How well do first-principles methods describe NaNiF3 (Pnma)?

### Static dielectric constant
| source | value | notes |
|---|---|---|
| r²SCAN+U and HSE06 | 6.11 | calculated |
| expt. | 7.9 | single crystal, along b, 295 K, capacitance at 100 kHz |